DFT results

Calculations on ordered Mg0.75Zn0.25S0.25Te0.75 (No. 160) with r²SCAN yield a length of lattice vector a of 8.771 angstrom, a lattice parameter c of 10.62 angstrom, a ρ of 3.895 g/cc and an avg. NN distance rNN of 2.545 angstrom. With r2SCAN+rVV10, we obtain for NbMoSeTe3 (No. 156) (under biaxial strain of +3% in the (0001) plane) a length of lattice vector a of 3.669 angstrom, a lattice parameter c of 13.64 angstrom, a ρ of 6.794 g/cc, an avg. NN distance rNN of 2.721 angstrom, a distance from niobium to the closest atom in its first coordination shell of 2.628 angstrom and a maximum first-shell bond length around niobium of 2.830 angstrom. Calculations on LiMgBN2 (No. 119) with r²SCAN yield a length of lattice vector a of 3.770 angstrom, a lattice parameter c of 8.858 angstrom, a ρ of 1.848 g/cc, an avg. NN distance rNN of 1.634 angstrom and a mean interatomic distance between lithium and its 4 nearest neighbouring atoms of 2.080 angstrom. As measured, LiMgBN2 (tetragonal) has a density of 1.81 g/cm³ (X-ray density). With r²SCAN, we obtain for ScZr3O (Pm-3m) a length of lattice vector a of 4.550 angstrom, a ρ of 5.899 g/cc and an avg. NN distance rNN of 2.464 angstrom. With r²SCAN, we obtain for half-Heusler TiPtGe a length of lattice vector a of 5.947 angstrom, a ρ of 9.965 g/cc, an avg. NN distance rNN of 2.575 angstrom, a distance from germanium to the closest atom in its first coordination shell of 2.575 angstrom and a maximum first-shell bond length around germanium of 2.575 angstrom. Experiment gives TiPtGe (F-43m) a = 5.935 Å (powder, diffraction). Calculations on ordered Cd0.25Hg0.25Zn0.5Se (No. 156) with HSE06 yield a length of lattice vector a of 4.180 angstrom, a lattice parameter c of 13.82 angstrom, a ρ of 6.032 g/cc, an avg. NN distance rNN of 2.538 angstrom, a distance from cadmium to the closest atom in its first coordination shell of 2.618 angstrom and a maximum first-shell bond length around cadmium of 2.646 angstrom. With r²SCAN, we obtain for NbNi4Ga (No. 12) (under biaxial strain of -2% in the (010) plane) a length of lattice vector a of 8.105 angstrom, a unit cell dimension b of 3.548 angstrom, a lattice parameter c of 5.302 angstrom, a ρ of 9.151 g/cc, an avg. NN distance rNN of 2.538 angstrom and a distance from nickel to the closest atom in its first coordination shell of 2.532 angstrom. With r²SCAN, we obtain for Pb4S2SeTe (I-4m2) (at 1.5 GPa) a length of lattice vector a of 6.142 angstrom, a lattice parameter c of 12.20 angstrom, a ρ of 7.936 g/cc and an avg. NN distance rNN of 2.961 angstrom. With HSE06+D3, we obtain for α-oxygen (under 4.5 GPa pressure) a length of lattice vector a of 5.312 angstrom, a unit cell dimension b of 3.024 angstrom, a lattice parameter c of 3.923 angstrom, a ρ of 2.002 g/cc, a distance from oxygen to the closest atom in its first coordination shell of 1.207 angstrom and a maximum first-shell bond length around oxygen of 1.207 angstrom. When O2 (α, C2/m) at ambient pressure is measured, the density is 1.538 g/cm³. Calculations on ordered CdS0.5Se0.5 (No. 141) (under biaxial strain of -0.75% in the (001) plane) with r²SCAN yield a length of lattice vector a of 5.534 angstrom, a lattice parameter c of 11.20 angstrom, a ρ of 6.505 g/cc, an avg. NN distance rNN of 2.729 angstrom, a distance from cadmium to the closest atom in its first coordination shell of 2.716 angstrom and a maximum first-shell bond length around cadmium of 2.883 angstrom. With HSE06, we obtain for Ge5Si (I-4m2) (+0.8% biaxial strain in the (001) plane) a length of lattice vector a of 4.011 angstrom, a lattice parameter c of 16.81 angstrom, a ρ of 4.804 g/cc, an avg. NN distance rNN of 2.440 angstrom, a distance from germanium to the closest atom in its first coordination shell of 2.423 angstrom and a maximum first-shell bond length around germanium of 2.460 angstrom. With r²SCAN, we obtain for TiAg (No. 51) (under biaxial strain of +2.4% in the (010) plane) a length of lattice vector a of 4.771 angstrom, a unit cell dimension b of 2.844 angstrom, a lattice parameter c of 5.192 angstrom, a ρ of 7.343 g/cc, an avg. NN distance rNN of 2.844 angstrom and a distance from silver to the closest atom in its first coordination shell of 2.844 angstrom. Calculations on dizirconium silicide (Zr2Si) (No. 140) with r²SCAN yield a length of lattice vector a of 6.628 angstrom, a lattice parameter c of 5.299 angstrom, a ρ of 6.007 g/cc and an avg. NN distance rNN of 2.768 angstrom. In experiments on it, a = 6.568 Å (CuAl2 type) and the density is 5.96 g/cm³ (C16, calculated from X-ray cell). With PBEsol, we obtain for Ba2ScBiO6 (No. 148) a length of lattice vector a of 5.904 angstrom, a lattice parameter c of 14.43 angstrom, a ρ of 7.144 g/cc and an avg. NN distance rNN of 2.230 angstrom. With r²SCAN, we obtain for GaAl2BN4 (No. 121) (under 9 GPa pressure) a length of lattice vector a of 4.196 angstrom, a lattice parameter c of 8.205 angstrom, a ρ of 4.379 g/cc, an avg. NN distance rNN of 1.705 angstrom, a distance from boron to the closest atom in its first coordination shell of 1.599 angstrom and a maximum first-shell bond length around boron of 1.599 angstrom. Calculations on SrCu (R-3m) (-2% uniaxial strain along [0001]) with r²SCAN yield a length of lattice vector a of 4.301 angstrom, a lattice parameter c of 23.00 angstrom, a ρ of 4.088 g/cc, an avg. NN distance rNN of 2.829 angstrom, a distance from strontium to the closest atom in its first coordination shell of 3.175 angstrom and a maximum first-shell bond length around strontium of 3.183 angstrom. Calculations on HfSn2S4Se2 (No. 8) (under biaxial strain of -2.4% in the (001) plane) with r2SCAN+D3(BJ) yield a length of lattice vector a of 18.87 angstrom, a unit cell dimension b of 3.609 angstrom, a lattice parameter c of 6.160 angstrom, a ρ of 5.558 g/cc, an avg. NN distance rNN of 2.553 angstrom and a distance from sulfur to the closest atom in its first coordination shell of 2.505 angstrom. Calculations on In2PSb (R3m) (at 3 GPa) with r²SCAN yield a length of lattice vector a of 4.326 angstrom, a lattice parameter c of 21.34 angstrom, a ρ of 5.508 g/cc, an avg. NN distance rNN of 2.591 angstrom, a distance from antimony to the closest atom in its first coordination shell of 2.724 angstrom and a maximum first-shell bond length around antimony of 2.782 angstrom. With r²SCAN, we obtain for Ba2MgF6 (No. 139) (under biaxial strain of -0.75% in the (001) plane) a length of lattice vector a of 4.003 angstrom, a lattice parameter c of 16.51 angstrom, a ρ of 5.184 g/cc, an avg. NN distance rNN of 2.239 angstrom, a distance from barium to the closest atom in its first coordination shell of 2.590 angstrom and a maximum first-shell bond length around barium of 3.190 angstrom. With r²SCAN, we obtain for La3O4Br (P4/mmm) a length of lattice vector a of 4.106 angstrom, a lattice parameter c of 9.527 angstrom, a ρ of 5.795 g/cc and an avg. NN distance rNN of 2.498 angstrom. With r²SCAN, we obtain for IrGe2 (No. 58) a length of lattice vector a of 5.865 angstrom, a unit cell dimension b of 6.041 angstrom, a lattice parameter c of 2.902 angstrom, a ρ of 10.90 g/cc, an avg. NN distance rNN of 2.493 angstrom and a mean interatomic distance between germanium and its 6 nearest neighbouring atoms of 2.642 angstrom. Calculations on wurtzite BP (P63mc) (-0.8% uniaxial strain along [0001]) with r²SCAN yield a length of lattice vector a of 3.189 angstrom, a lattice parameter c of 5.248 angstrom, a ρ of 3.003 g/cc, an avg. NN distance rNN of 1.955 angstrom, a distance from boron to the closest atom in its first coordination shell of 1.955 angstrom and a maximum first-shell bond length around boron of 1.966 angstrom. In the lab, unstrained BP (cubic, F-43m) shows a density of 2.97 g/cm³ (theoretical density). With PBEsol, we obtain for GeSi2C3 (No. 8) a length of lattice vector a of 10.44 angstrom, a unit cell dimension b of 3.130 angstrom, a lattice parameter c of 4.575 angstrom, a ρ of 4.056 g/cc, an avg. NN distance rNN of 1.761 angstrom and a lattice angle β of the conventional cell of 115.4 deg. Calculations on CaBi (No. 194) (under biaxial strain of -0.8% in the (0001) plane) with r²SCAN yield a length of lattice vector a of 4.857 angstrom, a lattice parameter c of 6.720 angstrom, a ρ of 6.026 g/cc, an avg. NN distance rNN of 3.269 angstrom, a distance from calcium to the closest atom in its first coordination shell of 3.269 angstrom and a maximum first-shell bond length around calcium of 3.269 angstrom. Calculations on Sc3ZrCu2 (No. 123) with r²SCAN yield a length of lattice vector a of 3.225 angstrom, a lattice parameter c of 11.08 angstrom, a ρ of 5.087 g/cc, an avg. NN distance rNN of 2.872 angstrom, a distance from copper to the closest atom in its first coordination shell of 2.799 angstrom and a maximum first-shell bond length around copper of 2.806 angstrom. With r²SCAN, we obtain for SrCd2GeSi (No. 42) a length of lattice vector a of 6.473 angstrom, a unit cell dimension b of 6.453 angstrom, a lattice parameter c of 11.12 angstrom, a ρ of 5.909 g/cc, an avg. NN distance rNN of 2.755 angstrom and a mean interatomic distance between cadmium and its 4 nearest neighbouring atoms of 2.767 angstrom. With r²SCAN, we obtain for ordered Mn2FeGe0.5Si0.5 (No. 115) (under 16 GPa pressure) (remark: doubtful) a length of lattice vector a of 3.924 angstrom, a lattice parameter c of 5.562 angstrom, a ρ of 8.380 g/cc, an avg. NN distance rNN of 2.397 angstrom, a distance from iron to the closest atom in its first coordination shell of 2.391 angstrom and a maximum first-shell bond length around iron of 2.830 angstrom. Calculations on alpha-lithium oxide with PBEsol yield a length of lattice vector a of 4.586 angstrom, a ρ of 2.058 g/cc, an avg. NN distance rNN of 1.986 angstrom, a distance from oxygen to the closest atom in its first coordination shell of 1.986 angstrom and a maximum first-shell bond length around oxygen of 1.986 angstrom. In experiments on it, a = 4.619 Å (antifluorite) and the density is 2010 kg/m³ (298 K, theoretical density). With r²SCAN, we obtain for InGaAl2N4 (R-3m) (at 10 GPa) a length of lattice vector a of 2.960 angstrom, a lattice parameter c of 29.30 angstrom, a ρ of 6.598 g/cc, an avg. NN distance rNN of 2.068 angstrom, a distance from aluminum to the closest atom in its first coordination shell of 2.028 angstrom and a maximum first-shell bond length around aluminum of 2.045 angstrom. Calculations on ThCr2Si2-type LaCo2P2 (under 4 GPa pressure) with r²SCAN yield a length of lattice vector a of 3.781 angstrom, a lattice parameter c of 10.80 angstrom, a ρ of 6.854 g/cc, an avg. NN distance rNN of 2.374 angstrom, a distance from phosphorus to the closest atom in its first coordination shell of 2.189 angstrom and a maximum first-shell bond length around phosphorus of 2.189 angstrom. Experimentally, LaCo2P2 (tetragonal layered ThCr2Si2-type, I4/mmm) at ambient pressure has a = 3.814, c = 11.041 Å (powder, diffraction). With PBEsol, we obtain for Ge4Sn2S4TeSe (No. 8) (under biaxial strain of -1% in the (001) plane) a length of lattice vector a of 20.88 angstrom, a unit cell dimension b of 3.904 angstrom, a lattice parameter c of 6.852 angstrom, a ρ of 5.427 g/cc, an avg. NN distance rNN of 2.666 angstrom and a distance from germanium to the closest atom in its first coordination shell of 2.585 angstrom. Calculations on α-lead(II) oxide (No. 129) with r2SCAN+rVV10 yield a length of lattice vector a of 3.979 angstrom, a lattice parameter c of 5.011 angstrom, a ρ of 9.345 g/cc and an avg. NN distance rNN of 2.315 angstrom. In experiments on it, a = 3.98, c = 5.02 Å (tetragonal) and the density is 9.35 g/cm³ (litharge (tetragonal)).